Relaxed structures from a DFT study of interstitial Mn in ZnS (F-43m)

They can include metastable forms and reference structures, such as a clean host or a free molecule. Learned potentials proposed many of the starting structures, and made any amorphous part.

A periodic cell (MnS64Zn64, charge +2, atomic moments summing to 4.5 μB), relaxed in r2SCAN:
129
Lattice="-10.7802 0 10.7802 0 10.7802 10.7802 -10.7802 10.7802 0" pbc="T T T"
Zn -2.695 2.694 0.005
Zn -0.095 0.095 0.095
Zn -5.299 5.299 0.091
Zn -8.086 8.086 0.188
Zn -2.695 0.005 2.695
Zn -5.385 2.694 2.696
Zn -0.005 2.695 2.695
Zn -8.082 5.384 2.724
Zn -2.695 5.385 2.695
Zn -10.787 8.088 2.725
Zn -5.384 8.082 2.725
Zn -8.088 10.787 2.726
S -4.043 4.041 4.043
S -6.738 6.736 4.047
S -9.431 9.429 4.047
S -12.127 12.125 4.043
Zn -5.295 0.095 5.294
Zn -0.093 5.298 5.297
Zn -8.083 2.726 5.383
Zn -2.696 2.694 5.385
Zn -10.777 5.394 5.394
Zn -5.391 5.391 5.391
Zn -13.445 8.088 5.384
Zn -8.085 8.085 5.399
Zn -2.725 8.082 5.383
Zn -10.779 10.778 5.39
Zn -5.394 10.776 5.394
Zn -8.088 13.446 5.385
S -6.739 4.045 6.739
S -9.433 6.734 6.737
S -4.046 6.736 6.738
S -12.123 9.43 6.739
S -6.737 9.431 6.737
S -9.432 12.121 6.738
S -14.817 12.13 6.754
S -12.133 14.815 6.751
Zn -8.085 0.191 8.085
Zn -10.787 2.726 8.087
Zn -5.383 2.726 8.082
Zn -13.446 5.384 8.088
Zn -8.085 5.399 8.085
Zn -2.724 5.384 8.082
Zn -15.982 8.087 8.085
Zn -10.772 8.085 8.085
Zn -5.399 8.085 8.085
Zn -0.189 8.086 8.085
Zn -13.444 10.786 8.083
Zn -8.085 10.772 8.085
Zn -2.726 10.787 8.088
Zn -10.786 13.446 8.082
Zn -5.385 13.446 8.088
Zn -8.086 15.983 8.085
S -9.431 4.044 9.431
S -12.123 6.735 9.432
S -6.737 6.735 9.433
S -9.433 9.43 9.433
S -4.046 9.429 9.431
S -12.128 12.127 9.441
S -6.738 12.121 9.432
S -14.821 14.82 9.441
S -14.798 9.453 9.456
S -17.496 12.152 9.455
S -9.454 14.796 9.455
S -12.153 17.495 9.454
Zn -8.088 2.726 10.787
Zn -10.779 5.39 10.779
Zn -5.394 5.394 10.776
Zn -13.445 8.082 10.786
Zn -8.085 8.085 10.772
Zn -2.725 8.088 10.787
Zn -16.157 10.795 10.795
Zn -10.776 10.776 10.776
Zn -5.391 10.778 10.779
Zn -8.082 13.446 10.786
Zn -13.475 13.476 10.784
Zn -10.794 16.158 10.794
S -12.127 4.041 12.128
S -9.432 6.736 12.123
S -14.817 6.75 12.133
S -12.129 9.439 12.129
S -6.738 9.43 12.123
S -20.198 12.131 12.134
S -14.82 12.128 12.13
S -9.441 12.128 12.128
S -4.043 12.125 12.127
S -17.51 14.82 12.129
S -12.129 14.819 12.13
S -6.75 14.814 12.133
S -14.822 17.508 12.129
S -12.133 20.197 12.134
S -17.496 9.452 12.154
S -9.453 17.495 12.154
Zn -8.089 5.384 13.446
Zn -10.786 8.083 13.444
Zn -5.384 8.088 13.445
Zn -8.083 10.786 13.444
Zn -13.475 10.785 13.475
Zn -16.166 13.476 13.475
Zn -10.784 13.476 13.475
Zn -13.475 16.166 13.475
S -12.133 6.751 14.817
S -14.822 9.439 14.822
S -9.456 9.454 14.797
S -17.509 12.127 14.822
S -12.13 12.129 14.82
S -6.754 12.13 14.817
S -20.199 14.815 14.818
S -14.82 14.819 14.82
S -9.441 14.821 14.821
S -17.497 17.495 14.797
S -12.129 17.508 14.822
S -14.817 20.197 14.817
Zn -8.085 8.086 15.981
Zn -10.795 10.795 16.157
Zn -13.475 13.476 16.166
Zn -16.156 16.157 16.156
S -12.154 9.453 17.496
S -14.822 12.128 17.509
S -9.454 12.152 17.496
S -17.497 14.796 17.497
S -12.13 14.82 17.51
S -20.226 17.501 17.503
S -14.797 17.495 17.497
S -17.504 20.224 17.504
Mn -18.865 18.864 18.865
S -12.133 12.131 20.197
S -14.818 14.815 20.2
S -17.503 17.502 20.227
S -20.226 20.224 20.227

A periodic cell (MnS27Zn27, atomic moments summing to 2.9 μB), relaxed in r2SCAN with forces of up to 0.12 eV/Å left:
55
Lattice="-8.0852 0 8.0852 0 8.0852 8.0852 -8.0852 8.0852 0" pbc="T T T"
Mn -3.009 2.631 2.279
S -6.758 6.727 4.018
S -9.475 9.39 4.016
S -3.959 4.114 4.096
Zn -5.437 5.389 5.371
Zn -8.098 8.063 5.385
Zn -2.701 8.099 5.406
Zn -10.777 10.782 5.421
Zn -5.393 10.761 5.379
S -6.747 4.006 6.715
S -9.463 6.72 6.718
S -4.043 6.684 6.697
S -12.133 9.419 6.727
S -6.758 9.406 6.715
S -9.402 12.108 6.732
Zn -8.095 5.382 8.022
Zn -5.491 7.954 7.98
Zn -5.393 2.69 8.079
Zn -10.786 8.088 8.08
Zn -0.016 8.094 8.078
Zn -8.091 10.761 8.081
Zn -10.781 13.448 8.061
S -12.136 6.744 9.43
S -6.775 6.671 9.422
S -4.125 9.058 9.436
S -14.84 9.433 9.429
S -9.428 9.41 9.431
S -12.132 12.109 9.425
S -6.772 12.137 9.395
S -9.398 14.754 9.4
S -9.374 4.156 9.536
Zn -5.43 10.802 10.687
Zn -10.743 5.537 10.832
Zn -13.489 8.094 10.769
Zn -8.045 8.098 10.771
Zn -16.161 10.781 10.786
Zn -10.784 10.767 10.768
Zn -13.497 13.442 10.779
Zn -8.091 13.443 10.774
Zn -10.776 15.973 10.786
S -12.132 9.414 12.121
S -6.707 9.455 12.101
S -9.435 12.095 12.116
S -9.379 6.803 12.175
S -14.831 12.1 12.152
S -12.155 14.743 12.165
Zn -5.396 8.089 13.45
Zn -8.085 10.748 13.442
Zn -10.783 13.432 13.466
Zn -16.154 13.486 13.485
S -9.431 9.443 14.815
S -12.163 12.129 14.788
S -14.816 14.836 14.827
Zn -10.835 10.776 16.079
Zn -13.476 13.475 16.166

A periodic cell (MnS27Zn27, charge +2, atomic moments summing to 4.5 μB), relaxed in r2SCAN with forces of up to 0.12 eV/Å left:
55
Lattice="-8.0852 0 8.0852 0 8.0852 8.0852 -8.0852 8.0852 0" pbc="T T T"
Zn -2.699 0.005 2.7
Zn -2.696 5.218 2.699
Zn -5.567 8.09 2.698
Zn -8.102 10.768 2.704
S -9.428 9.42 4.043
S -4.064 4.019 4.066
S -6.755 6.711 4.061
Zn -8.079 2.709 5.405
Zn -5.396 5.389 5.4
Zn -8.097 8.089 5.381
Zn -10.774 10.763 5.371
Zn -5.463 10.856 5.465
Zn -8.021 13.41 5.459
Zn -2.698 8.091 5.57
S -6.733 4.039 6.737
S -9.415 6.71 6.726
S -6.736 9.411 6.741
S -12.152 9.451 6.721
S -9.45 12.114 6.734
S -4.056 6.713 6.761
Zn -10.779 8.093 7.909
Zn -8.012 10.855 8.014
Zn -5.46 13.412 8.02
Zn -5.402 2.708 8.079
Zn -8.076 5.383 8.077
Zn -5.378 8.092 8.101
Zn -2.701 10.767 8.101
Zn -10.766 13.49 8.099
Zn -8.098 16.154 8.103
S -9.413 4.022 9.416
S -12.131 6.721 9.428
S -6.721 6.71 9.419
S -14.845 9.446 9.413
S -9.424 9.432 9.429
S -4.038 9.422 9.433
S -12.145 12.143 9.412
S -9.439 14.821 9.445
S -6.727 12.114 9.453
Mn -10.779 8.082 10.782
Zn -7.907 8.094 10.78
Zn -5.372 10.761 10.777
Zn -10.78 10.964 10.782
Zn -13.462 13.489 10.79
Zn -8.094 13.489 10.769
S -9.422 6.723 12.137
S -12.133 9.431 12.138
S -14.827 12.121 12.115
S -9.407 12.143 12.149
S -12.121 14.812 12.128
S -6.72 9.45 12.159
Zn -10.788 13.486 13.466
Zn -13.456 16.163 13.458
S -9.406 9.442 14.849
S -12.113 12.121 14.833
S -14.818 14.834 14.818

A periodic cell (MnS27Zn27, charge +2, net moment 5 μB), relaxed in HSE06 with forces of up to 0.13 eV/Å left:
55
Lattice="-8.0852 0 8.0852 0 8.0852 8.0852 -8.0852 8.0852 0" pbc="T T T"
Zn -0.073 0.077 0.076
Zn -2.63 2.631 0.069
Zn -5.391 5.394 0.182
Zn -2.621 0.076 2.624
Zn -0.07 2.631 2.63
Zn -5.379 2.71 2.71
Zn -8.073 5.394 2.711
Zn -2.709 5.377 2.713
Zn -5.394 8.072 2.712
S -6.732 6.727 4.042
S -4.049 4.042 4.053
S -9.423 9.422 4.065
Zn -5.389 0.185 5.392
Zn -8.073 2.708 5.398
Zn -2.706 2.71 5.381
Zn -10.598 5.397 5.391
Zn -5.393 5.393 5.396
Zn -0.181 5.392 5.392
Zn -8.066 8.065 5.387
Zn -2.711 8.073 5.397
Zn -5.392 10.601 5.394
S -6.733 4.033 6.737
S -4.038 6.727 6.738
S -9.413 6.756 6.769
S -12.102 9.449 6.761
S -6.761 9.409 6.764
S -9.45 12.1 6.759
Zn -5.396 2.707 8.076
Zn -8.066 5.383 8.069
Zn -2.707 5.394 8.076
Zn -10.773 8.097 8.099
Zn -5.384 8.068 8.067
Zn -8.093 10.776 8.097
S -9.429 4.056 9.43
S -6.763 6.758 9.415
S -14.807 9.428 9.443
S -9.429 9.426 9.431
S -4.061 9.422 9.429
S -12.108 12.099 9.421
S -9.432 14.802 9.436
S -12.102 6.749 9.459
S -6.753 12.102 9.456
Zn -5.39 5.396 10.6
Zn -8.096 8.098 10.774
Zn -10.769 10.77 10.771
S -9.454 6.753 12.107
S -12.106 9.413 12.109
S -6.757 9.448 12.107
S -14.827 12.11 12.122
S -9.417 12.1 12.112
S -12.119 14.823 12.122
Mn -13.474 13.473 13.477
S -9.437 9.428 14.81
S -12.116 12.112 14.832
S -14.83 14.822 14.833

A periodic cell (MnS27Zn27, charge +1, net moment 4 μB), relaxed in HSE06:
55
Lattice="-8.0852 0 8.0852 0 8.0852 8.0852 -8.0852 8.0852 0" pbc="T T T"
Zn -8.086 8.071 0.038
Zn -2.714 2.691 0.059
Zn -5.369 2.692 2.721
Zn -2.721 5.246 2.711
Zn -10.789 8.075 2.733
Zn -5.567 8.125 2.688
Zn -8.122 10.782 2.741
S -4.063 4.032 4.088
S -6.761 6.719 4.066
S -9.44 9.415 4.077
Zn -8.074 2.738 5.448
Zn -5.388 5.418 5.417
Zn -13.479 8.077 5.429
Zn -8.105 8.067 5.411
Zn -10.778 10.781 5.394
Zn -5.418 10.755 5.448
Zn -8.035 13.384 5.484
Zn -2.661 8.13 5.604
S -12.167 9.494 6.726
S -6.74 4.096 6.78
S -9.45 6.72 6.756
S -4.036 6.718 6.794
S -6.748 9.387 6.773
S -9.442 12.085 6.787
Zn -10.826 8.127 7.949
Zn -5.412 2.736 8.107
Zn -8.102 5.418 8.133
Zn -5.386 8.071 8.131
Zn -8.072 10.757 8.097
Zn -5.457 13.379 8.064
Zn -10.771 13.465 8.134
S -12.307 6.866 9.291
S -14.879 9.492 9.435
S -9.431 4.027 9.453
S -6.724 6.721 9.48
S -9.453 9.367 9.49
S -4.047 9.412 9.47
S -12.134 12.121 9.468
S -6.76 12.082 9.475
S -9.438 14.818 9.467
Mn -10.772 7.658 10.82
Zn -10.785 10.828 10.815
Zn -13.469 13.465 10.831
Zn -8.104 13.468 10.799
Zn -7.912 8.127 10.866
S -12.115 9.366 12.145
S -6.691 9.495 12.206
S -14.813 12.085 12.164
S -9.431 12.118 12.164
S -12.137 14.814 12.17
S -9.256 6.88 12.352
Zn -10.797 13.464 13.496
S -12.131 12.089 14.844
S -9.397 9.489 14.915
S -14.824 14.809 14.858

A periodic cell (MnS27Zn27, net moment 3 μB), relaxed in HSE06:
55
Lattice="-8.0852 0 8.0852 0 8.0852 8.0852 -8.0852 8.0852 0" pbc="T T T"
Zn -2.646 2.644 0.028
Zn -5.429 5.411 0.052
Zn -0.026 2.642 2.65
Zn -2.676 0.032 2.674
Zn -5.384 2.714 2.685
Zn -5.384 8.047 2.67
S -4.025 4.038 4.032
S -6.73 6.719 4.027
S -9.42 9.422 4.047
Zn -10.706 5.422 5.333
Zn -5.382 0.091 5.382
Zn -8.075 2.715 5.376
Zn -2.681 2.709 5.385
Zn -5.384 5.381 5.378
Zn -0.048 5.414 5.426
Zn -8.087 8.046 5.373
Zn -2.675 8.05 5.39
Zn -5.386 10.497 5.371
S -6.729 4.038 6.738
S -9.412 6.746 6.737
S -4.029 6.71 6.729
S -12.099 9.449 6.745
S -6.766 9.329 6.764
S -9.429 12.119 6.75
Zn -8.085 0.027 8.082
Zn -5.375 2.709 8.081
Zn -8.075 5.4 8.083
Zn -10.765 8.084 8.084
Zn -5.369 8.051 8.083
Zn -8.066 10.768 8.061
Zn -10.764 13.476 8.082
S -9.416 4.032 9.424
S -12.112 6.739 9.432
S -6.721 6.746 9.417
S -14.8 9.423 9.425
S -9.417 9.431 9.427
S -4.046 9.428 9.425
S -12.095 12.121 9.418
S -6.754 12.114 9.43
S -9.42 14.83 9.426
Zn -5.328 5.419 10.72
Zn -10.765 5.391 10.766
Zn -8.078 8.079 10.768
Zn -10.783 10.77 10.779
Zn -8.081 13.473 10.767
S -14.984 12.287 11.945
S -9.433 6.742 12.119
S -12.078 9.328 12.078
S -6.743 9.45 12.1
S -9.418 12.116 12.094
S -12.124 14.882 12.132
Mn -13.454 12.827 13.479
S -9.42 9.429 14.799
S -14.8 14.873 14.804
S -11.923 12.304 15.002

A periodic cell (MnS27Zn27, charge -1, net moment 2 μB), relaxed in HSE06:
55
Lattice="-8.0852 0 8.0852 0 8.0852 8.0852 -8.0852 8.0852 0" pbc="T T T"
Zn -2.688 2.689 0.023
Zn -5.435 5.439 0.088
Zn -2.679 0.024 2.687
Zn -0.02 2.686 2.692
Zn -8.06 5.398 2.671
Zn -5.388 8.069 2.683
S -4.04 4.038 4.041
S -6.729 6.727 4.033
S -9.421 9.418 4.053
Zn -5.333 10.644 5.331
Zn -5.4 0.094 5.4
Zn -8.071 2.699 5.381
Zn -5.386 5.393 5.39
Zn -0.087 5.435 5.431
Zn -8.091 8.059 5.399
Zn -2.684 8.069 5.39
Zn -10.772 10.778 5.385
S -6.732 4.033 6.736
S -9.442 6.689 6.701
S -4.03 6.73 6.737
S -6.728 9.389 6.732
S -12.106 9.439 6.755
S -9.437 12.108 6.754
Zn -8.098 0.044 8.097
Zn -5.379 2.695 8.07
Zn -8.082 5.405 8.085
Zn -2.669 5.397 8.063
Zn -10.756 8.057 8.062
Zn -5.398 8.06 8.1
Zn -8.065 10.762 8.069
S -12.056 12.083 9.334
S -9.423 4.036 9.43
S -6.696 6.683 9.449
S -14.815 9.443 9.441
S -9.409 9.401 9.413
S -4.042 9.416 9.426
S -6.749 12.11 9.444
S -9.426 14.834 9.429
S -12.113 6.754 9.45
Zn -10.771 5.39 10.773
Zn -8.057 8.057 10.756
Zn -10.788 10.793 10.788
Zn -5.382 10.775 10.772
Zn -13.355 13.375 10.75
S -9.446 6.756 12.115
S -12.072 9.331 12.072
S -6.755 9.442 12.11
S -9.334 12.086 12.057
S -15.043 12.19 12.139
S -12.148 15.003 12.144
Mn -13.147 12.999 13.169
Zn -10.739 13.386 13.358
S -9.44 9.444 14.817
S -14.835 14.858 14.835
S -12.137 12.194 15.054

A periodic cell (MnS27Zn27, charge +2, net moment 5 μB), relaxed in DD-RSH-CAM:
55
Lattice="-8.0852 0 8.0852 0 8.0852 8.0852 -8.0852 8.0852 0" pbc="T T T"
Zn -0.073 0.076 0.075
Zn -2.63 2.629 0.07
Zn -5.391 5.394 0.192
Zn -2.622 0.075 2.625
Zn -0.07 2.63 2.63
Zn -5.379 2.709 2.71
Zn -8.073 5.394 2.711
Zn -2.709 5.377 2.713
Zn -5.394 8.071 2.712
S -6.732 6.728 4.042
S -4.049 4.042 4.053
S -9.424 9.423 4.067
Zn -5.389 0.194 5.392
Zn -8.073 2.707 5.398
Zn -2.706 2.709 5.382
Zn -10.588 5.397 5.391
Zn -5.392 5.392 5.396
Zn -0.191 5.392 5.392
Zn -8.066 8.065 5.388
Zn -2.711 8.072 5.397
Zn -5.391 10.591 5.394
S -6.732 4.034 6.737
S -4.038 6.727 6.738
S -9.41 6.761 6.773
S -6.765 9.407 6.768
S -12.098 9.452 6.765
S -9.452 12.097 6.763
Zn -5.396 2.707 8.076
Zn -8.066 5.382 8.069
Zn -2.707 5.393 8.076
Zn -10.771 8.098 8.101
Zn -5.384 8.067 8.067
Zn -8.095 10.773 8.099
S -9.429 4.059 9.43
S -6.767 6.763 9.413
S -14.805 9.429 9.442
S -9.429 9.428 9.432
S -4.063 9.423 9.429
S -12.104 12.096 9.418
S -9.432 14.801 9.436
S -12.098 6.754 9.461
S -6.757 12.099 9.458
Zn -5.39 5.395 10.59
Zn -8.098 8.099 10.772
Zn -10.767 10.767 10.769
S -9.456 6.758 12.102
S -12.102 9.411 12.105
S -6.761 9.451 12.102
S -14.834 12.104 12.115
S -9.415 12.096 12.108
S -12.112 14.832 12.114
Mn -13.474 13.473 13.477
S -9.437 9.429 14.808
S -12.109 12.106 14.84
S -14.838 14.831 14.84

A periodic cell (MnS27Zn27, charge +1, net moment 4 μB), relaxed in DD-RSH-CAM:
55
Lattice="-8.0852 0 8.0852 0 8.0852 8.0852 -8.0852 8.0852 0" pbc="T T T"
Zn -8.086 8.069 0.032
Zn -2.715 2.688 0.068
Zn -5.369 2.69 2.716
Zn -2.719 5.214 2.713
Zn -10.787 8.07 2.728
Zn -5.594 8.135 2.684
Zn -8.124 10.775 2.743
S -4.069 4.008 4.093
S -6.756 6.719 4.068
S -9.442 9.409 4.078
Zn -8.071 2.739 5.446
Zn -5.38 5.407 5.408
Zn -13.484 8.066 5.436
Zn -8.104 8.061 5.412
Zn -10.773 10.779 5.394
Zn -5.423 10.758 5.446
Zn -8.031 13.378 5.486
Zn -2.651 8.137 5.63
S -12.177 9.505 6.716
S -6.743 4.103 6.776
S -9.448 6.719 6.76
S -4.038 6.719 6.783
S -6.741 9.379 6.774
S -9.447 12.089 6.792
Zn -10.833 8.133 7.921
Zn -5.414 2.74 8.104
Zn -8.11 5.409 8.139
Zn -5.387 8.056 8.134
Zn -8.069 10.757 8.094
Zn -5.454 13.372 8.059
Zn -10.776 13.467 8.133
S -12.35 6.91 9.252
S -14.886 9.503 9.424
S -9.423 4.008 9.45
S -6.735 6.718 9.484
S -9.449 9.362 9.482
S -4.052 9.407 9.469
S -12.131 12.119 9.471
S -6.762 12.085 9.474
S -9.431 14.813 9.464
Mn -10.776 7.666 10.823
Zn -10.785 10.832 10.817
Zn -13.468 13.466 10.828
Zn -8.103 13.464 10.806
Zn -7.885 8.139 10.87
S -12.119 9.363 12.154
S -6.676 9.504 12.215
S -14.814 12.087 12.152
S -9.44 12.119 12.168
S -12.137 14.817 12.168
S -9.21 6.924 12.392
Zn -10.8 13.466 13.5
S -12.124 12.079 14.84
S -9.392 9.507 14.921
S -14.828 14.8 14.865

A periodic cell (MnS27Zn27, net moment 3 μB), relaxed in DD-RSH-CAM:
55
Lattice="-8.0852 0 8.0852 0 8.0852 8.0852 -8.0852 8.0852 0" pbc="T T T"
Zn -2.636 2.628 0.034
Zn -5.417 5.419 0.095
Zn -0.033 2.618 2.64
Zn -2.685 0.027 2.683
Zn -5.383 2.703 2.683
Zn -5.39 8.049 2.681
S -4.032 4.034 4.029
S -6.733 6.715 4.03
S -9.426 9.419 4.051
Zn -10.663 5.423 5.346
Zn -5.377 0.106 5.385
Zn -8.078 2.706 5.378
Zn -2.687 2.707 5.385
Zn -5.375 5.385 5.382
Zn -0.089 5.409 5.419
Zn -8.079 8.053 5.371
Zn -2.68 8.054 5.383
Zn -5.388 10.47 5.37
S -6.729 4.038 6.726
S -4.026 6.728 6.735
S -9.392 6.752 6.74
S -6.781 9.335 6.778
S -12.099 9.452 6.751
S -9.436 12.114 6.755
Zn -8.076 0.024 8.076
Zn -5.378 2.711 8.075
Zn -8.073 5.385 8.085
Zn -10.764 8.08 8.081
Zn -5.375 8.055 8.082
Zn -8.064 10.777 8.067
Zn -10.766 13.473 8.078
S -9.418 4.025 9.43
S -6.73 6.747 9.412
S -12.108 6.751 9.449
S -14.792 9.416 9.42
S -9.424 9.433 9.423
S -4.044 9.421 9.419
S -12.089 12.115 9.409
S -6.748 12.118 9.438
S -9.426 14.836 9.421
Zn -5.333 5.409 10.678
Zn -10.764 5.385 10.77
Zn -8.078 8.086 10.765
Zn -10.778 10.78 10.783
Zn -8.082 13.474 10.762
S -15.026 12.3 11.906
S -9.435 6.75 12.11
S -12.067 9.334 12.062
S -6.743 9.45 12.106
S -9.407 12.123 12.097
S -12.132 14.86 12.142
Mn -13.459 12.877 13.473
S -9.423 9.415 14.797
S -14.792 14.856 14.795
S -11.889 12.327 15.041

A periodic cell (MnS27Zn27, charge -1, net moment 2 μB), relaxed in DD-RSH-CAM:
55
Lattice="-8.0852 0 8.0852 0 8.0852 8.0852 -8.0852 8.0852 0" pbc="T T T"
Zn -2.674 2.662 0.035
Zn -5.425 5.435 0.149
Zn -2.654 0.03 2.664
Zn -0.032 2.658 2.676
Zn -8.05 5.401 2.678
Zn -5.389 8.076 2.695
S -4.026 4.024 4.033
S -6.733 6.742 4.049
S -9.424 9.417 4.047
Zn -5.347 10.622 5.349
Zn -5.391 0.113 5.393
Zn -8.064 2.702 5.38
Zn -5.378 5.385 5.379
Zn -0.14 5.428 5.419
Zn -8.102 8.063 5.41
Zn -2.695 8.079 5.389
Zn -10.768 10.77 5.393
S -6.733 4.045 6.734
S -9.431 6.685 6.711
S -4.043 6.739 6.732
S -6.735 9.371 6.744
S -12.11 9.436 6.765
S -9.441 12.106 6.766
Zn -8.074 0.024 8.069
Zn -5.383 2.7 8.066
Zn -8.088 5.394 8.094
Zn -2.677 5.402 8.058
Zn -10.742 8.06 8.062
Zn -5.4 8.06 8.108
Zn -8.07 10.744 8.069
S -12.055 12.083 9.32
S -9.428 4.021 9.435
S -6.705 6.686 9.438
S -14.806 9.43 9.426
S -9.427 9.419 9.429
S -4.039 9.416 9.432
S -6.764 12.101 9.443
S -9.401 14.824 9.408
S -12.107 6.776 9.457
Zn -8.062 8.06 10.745
Zn -13.368 13.386 10.708
Zn -10.767 5.389 10.769
Zn -10.806 10.817 10.808
Zn -5.387 10.771 10.771
S -9.454 6.773 12.112
S -12.072 9.337 12.071
S -6.761 9.435 12.11
S -9.315 12.085 12.052
S -15.111 12.198 12.11
S -12.133 15.044 12.122
Mn -13.155 13.033 13.176
Zn -10.697 13.392 13.365
S -9.427 9.436 14.805
S -14.806 14.811 14.807
S -12.112 12.209 15.128

A periodic cell (MnS27Zn27, charge +2, net moment 5 μB), relaxed in HSE06:
55
Lattice="-8.0852 0 8.0852 0 8.0852 8.0852 -8.0852 8.0852 0" pbc="T T T"
Zn -2.701 2.687 0.013
Zn -2.693 0.006 2.695
Zn -5.372 2.685 2.686
Zn -2.695 5.217 2.691
Zn -8.095 5.409 2.685
Zn -5.569 8.093 2.693
Zn -8.097 10.773 2.703
S -9.431 9.427 4.038
S -4.059 4.022 4.062
S -6.753 6.717 4.06
Zn -8.073 2.712 5.399
Zn -10.786 5.409 5.376
Zn -5.394 5.39 5.396
Zn -8.095 8.098 5.376
Zn -10.768 10.771 5.373
Zn -5.463 10.86 5.464
Zn -8.015 13.412 5.458
Zn -2.694 8.095 5.569
S -6.733 4.046 6.735
S -9.411 6.716 6.719
S -6.735 9.414 6.739
S -12.149 9.455 6.716
S -9.449 12.124 6.736
S -4.058 6.717 6.756
Zn -10.781 8.09 7.903
Zn -8.014 10.855 8.014
Zn -5.462 13.408 8.012
Zn -5.398 2.712 8.073
Zn -8.074 5.388 8.075
Zn -5.374 8.098 8.098
Zn -10.768 13.495 8.097
Zn -8.097 16.164 8.098
S -9.41 4.022 9.412
S -12.141 6.718 9.416
S -6.718 6.716 9.413
S -9.419 9.441 9.421
S -4.035 9.428 9.434
S -14.842 9.454 9.408
S -12.148 12.147 9.409
S -9.433 14.825 9.437
S -6.733 12.123 9.451
Zn -5.375 5.41 10.786
Mn -10.779 8.086 10.78
Zn -7.904 8.093 10.78
Zn -10.78 10.969 10.782
S -9.415 6.72 12.142
S -12.139 9.443 12.141
S -14.821 12.127 12.11
S -12.121 14.822 12.124
S -6.715 9.454 12.152
S -9.407 12.147 12.15
Zn -13.457 16.167 13.458
S -9.406 9.453 14.844
S -12.108 12.126 14.824
S -14.819 14.84 14.82

A periodic cell (MnS27Zn27, charge +2, net moment 5 μB), relaxed in DD-RSH-CAM:
55
Lattice="-8.0852 0 8.0852 0 8.0852 8.0852 -8.0852 8.0852 0" pbc="T T T"
Zn -2.696 0.005 2.698
Zn -5.378 2.688 2.689
Zn -2.699 5.208 2.695
Zn -8.098 5.408 2.69
Zn -5.581 8.09 2.693
Zn -8.101 10.771 2.708
S -9.437 9.428 4.044
S -4.064 4.022 4.067
S -6.756 6.715 4.067
Zn -8.076 2.711 5.403
Zn -5.4 5.387 5.402
Zn -8.098 8.098 5.381
Zn -10.771 10.773 5.379
Zn -5.456 10.849 5.457
Zn -8.02 13.414 5.457
Zn -2.695 8.092 5.581
S -6.74 4.047 6.741
S -9.413 6.716 6.72
S -6.737 9.415 6.74
S -12.154 9.457 6.715
S -9.45 12.127 6.74
S -4.064 6.715 6.759
Zn -10.783 8.093 7.896
Zn -8.017 10.853 8.018
Zn -5.459 13.411 8.018
Zn -5.402 2.712 8.076
Zn -8.079 5.388 8.081
Zn -5.378 8.098 8.1
Zn -2.706 10.77 8.103
Zn -10.773 13.494 8.1
Zn -8.102 16.165 8.103
S -9.412 4.021 9.414
S -12.148 6.717 9.415
S -6.718 6.716 9.415
S -9.417 9.448 9.418
S -4.042 9.428 9.44
S -14.846 9.458 9.409
S -12.154 12.15 9.41
S -9.436 14.823 9.44
S -6.737 12.126 9.453
Mn -10.781 8.086 10.781
Zn -7.897 8.095 10.782
Zn -10.779 10.978 10.78
Zn -13.465 13.494 10.793
S -9.414 6.717 12.149
S -12.142 9.446 12.144
S -14.824 12.125 12.112
S -12.124 14.825 12.127
S -6.715 9.456 12.156
S -9.409 12.15 12.156
Zn -10.792 13.493 13.467
Zn -13.464 16.163 13.464
S -9.407 9.457 14.848
S -12.11 12.124 14.827
S -14.825 14.84 14.827
